{"formula": "CuBiSe2", "sg": "R3m", "xc": "PBE", "V/N [A^3/atom]": 27.6}
{"formula": "monoclinic Zr2TiPdSi4 (zirconium titanium palladium silicide)", "sg": "Pm", "case": "-3.6% biaxial strain in the (001) plane", "xc": "PBE", "largest Zr–ligand distance in the first coordination shell [Å]": 3.200, "perpendicular strain ε_⊥ along the (001) normal [%]": 5.447}
{"formula": "alpha-aluminium hydride", "case": "-2% uniaxial strain along [0001]", "measured": "unstrained AlH3 (R-3c): optical gap 3.72 eV (powder, UV-vis diffuse reflectance absorption edge)", "xc": "GW (G0W0@PBE)", "calculated bandgap [eV]": 4.41}
{"formula": "orthorhombic HfTaCrN3 (hafnium tantalum chromium nitride)", "sg": "Imm2", "xc": "PBE", "density of electronic states g(E) within roughly 0.2 eV on either side of the Fermi level [states/eV per atom]": 0.397, "spin polarisation near the Fermi level [%]": 3.44, "maximum spin magnetic moment on a single atom [μB]": 2.305}
{"formula": "tetragonal ordered PbSn0.5Ge0.5", "sg": "P-4m2", "case": "-1% uniaxial strain along [110]", "xc": "r2SCAN", "density of electronic states g(E) within roughly 0.2 eV on either side of the Fermi level [states/eV per atom]": 0.171, "mean carrier speed at the Fermi energy [10⁵ m/s]": 6.643, "E_strain [meV per atom]": 0.316, "tension-positive uniaxial stress [GPa]": -0.286}
{"formula": "TaMo", "sg": "R-3m", "case": "+4.5% biaxial strain in the (0001) plane, other dimensions held", "xc": "PET-OMAD-S (machine-learned potential)", "E_strain [meV per atom]": 86.98, "mean biaxial stress (tension positive) [GPa]": 17.42}
{"formula": "monoclinic Pb2ZrGeN4", "sg": "Cm", "xc": "MACE-MPA-0 (machine-learned potential)", "V/N [A^3/atom]": 17.3}
{"formula": "ZnSnO3", "sg": "P2/c", "case": "-3% biaxial strain in the (001) plane, other dimensions held", "measured": "unstrained ZnSnO3 (R-3): band gap 3.7 eV (powder, optical absorption)", "xc": "HSEsol", "calculated direct band gap [eV]": 0.889}
{"formula": "trigonal ScGe2SbTe5", "sg": "P3m1", "case": "+1.5% biaxial strain in the (0001) plane", "xc": "rev-vdW-DF2", "perpendicular strain ε_⊥ along the (0001) normal [%]": -1.187}
{"formula": "rhombohedral LaYAl2O6 (lanthanum yttrium aluminum oxide)", "sg": "R32", "xc": "r2SCAN", "calculated bandgap [eV]": 5.14}
{"formula": "orthorhombic CSiO4", "sg": "C2221", "xc": "SevenNet-l3i5+D3(BJ) (machine-learned potential)", "V/N [A^3/atom]": 10.4}
{"formula": "trigonal Cd3SSeTe", "sg": "P3m1", "xc": "Stillinger-Weber (force field)", "incompressibility [GPa]": 50}
{"formula": "monoclinic GeSiN2O", "sg": "P21", "case": "+1.5% biaxial strain in the (100) plane", "xc": "r2SCAN", "E_strain [meV per atom]": 4.328, "mean biaxial stress (tension positive) [GPa]": 3.627}
{"formula": "trigonal ordered W0.5Mo0.5S0.5Se1.5", "sg": "P3m1", "xc": "PET-OMat-S+D3(BJ) (machine-learned potential)", "V/N [A^3/atom]": 19.3}
{"formula": "S", "sg": "Pm-3m", "measured": "S (Fddd): Young's modulus 19.5 GPa, Debye temperature 187.5 K (single crystal, from elastic constants, ultrasonic wave velocities); S (amorphous, glassy): Poisson's ratio 0.379 (273 K); S (orthorhombic, Fddd): shear modulus 5.3 GPa (single crystal, 298 K, isotropic aggregate value)", "xc": "PET-MAD-S 1.6 (machine-learned potential)", "Voigt–Reuss–Hill shear modulus [GPa]": 13.33, "aggregate Young's modulus Y (VRH) [GPa]": 37.91, "Hill-averaged Poisson ratio": 0.422, "aggregate compressional wave velocity V_P [km s⁻¹]": 5.630, "v_t (polycrystal) [km s⁻¹]": 2.067, "elastic-constant Debye temperature T_D [K]": 271.4}
{"formula": "orthorhombic Li2La2SnSi2 (lithium lanthanum tin silicide)", "sg": "Cmc21", "xc": "PET-OMat-S (machine-learned potential)", "ΔE_f [eV/atom]": -0.59}
{"formula": "orthorhombic Ag2PbGeTe4", "sg": "Ama2", "xc": "TPSS", "V/N [A^3/atom]": 31.2}
{"formula": "LaCrO3", "sg": "R-3c", "measured": "LaCrO3 (orthorhombic perovskite, Pnma): ordered moment 2.5 μB (for Cr, neutron diffraction)", "xc": "PW91", "maximum spin magnetic moment on a single atom [μB]": 2.503}
{"formula": "trigonal SrGeP2", "sg": "P3m1", "xc": "PBEsol", "mean carrier speed at the Fermi energy [10⁵ m/s]": 1.903}
{"formula": "monoclinic ordered RbTa0.5Nb0.5O3", "sg": "Pm", "case": "on the lattice of K2TaNbO6", "xc": "PBEsol", "average nearest-neighbor distance [Å]": 2.113, "average nearest-neighbor distance at the 12-coordinate Rb site [Å]": 2.825}
{"formula": "tetragonal barium titanium oxide", "sg": "P4mm", "case": "+1% biaxial strain in the (100) plane", "measured": "unstrained BaTiO3 (P4mm): electronic permittivity 5.76 (square of refractive index), refractive index 2.4 (average)", "xc": "r2SCAN", "lowest optical-branch frequency at the BZ center (negative for an imaginary mode) [cm-1]": -179.3, "mean electronic dielectric constant ε_∞": 5.379, "polarization-averaged long-wavelength refractive index": 2.319}
{"formula": "monoclinic TaNbO5 (tantalum niobium oxide)", "sg": "Pm", "case": "-1.2% biaxial strain in the (010) plane", "xc": "PBE", "E_strain [meV per atom]": 7.208, "mean biaxial stress (tension positive) [GPa]": -6.680}
{"formula": "rhombohedral ordered Cd0.6Hg0.4Te", "sg": "R3m", "case": "+2% biaxial strain in the (100) plane, other dimensions held", "xc": "PBE", "average nearest-neighbor distance [Å]": 2.901, "min. Cd–1NN distance [Å]": 2.898, "largest Cd–ligand distance in the first coordination shell [Å]": 2.915}
{"formula": "orthorhombic ordered Cd0.25Mg0.75S0.5Se0.5", "sg": "Cmm2", "xc": "HSE06@PBE", "calculated bandgap [eV]": 3.13}
{"formula": "orthorhombic ZrTaTi6Si8 (zirconium tantalum titanium silicide)", "sg": "Pmm2", "case": "at 12 GPa", "xc": "RPBE", "calculated bandgap [eV]": 0.00}
{"formula": "monoclinic PbCdSn2S4 (lead cadmium tin sulfide)", "sg": "C2/m", "case": "-1.5% biaxial strain in the (100) plane", "xc": "PBEsol", "remark": "doubtful: the gap is so narrow that the bands may be inverted", "electron effective mass m* [mₑ]": 0.23}
{"formula": "zinc-blende boron monophosphide", "sg": "F-43m", "case": "-3% uniaxial strain along [110], other dimensions held", "measured": "BP (F-43m): smallest direct gap 4.25 eV (film, photo- and electroreflectance)", "xc": "GFN1-xTB (tight binding)", "calculated direct band gap [eV]": 2.860}
{"formula": "TiMoS4", "sg": "P-6m2", "case": "+1.5% uniaxial strain along [1-100], other dimensions held", "xc": "LDA", "E_strain [meV per atom]": 2.524, "tension-positive uniaxial stress [GPa]": 3.015}
{"formula": "CuAu-I ordered In0.5Ga0.5As", "xc": "PBE", "incompressibility [GPa]": 54}
{"formula": "LiPdGaH6", "sg": "P-31c", "xc": "PBEsol", "ΔE_f [eV/atom]": -0.01}
{"formula": "orthorhombic Sc6GaN7 (scandium gallium nitride)", "sg": "Immm", "case": "-1% biaxial strain in the (100) plane", "xc": "PBEsol", "a-axis lattice constant [Å]": 3.158, "lattice parameter b [Å]": 4.422, "c-axis lattice parameter [Å]": 21.67, "ρ_calc [g/cm³]": 4.803, "average nearest-neighbor distance [Å]": 2.196, "min. N–1NN distance [Å]": 2.170}
{"formula": "AgMgAuSn", "sg": "F-43m", "case": "at 4.5 GPa", "xc": "r2SCAN", "density of electronic states g(E) within roughly 0.2 eV on either side of the Fermi level [states/eV per atom]": 0.264, "mean carrier speed at the Fermi energy [10⁵ m/s]": 9.201}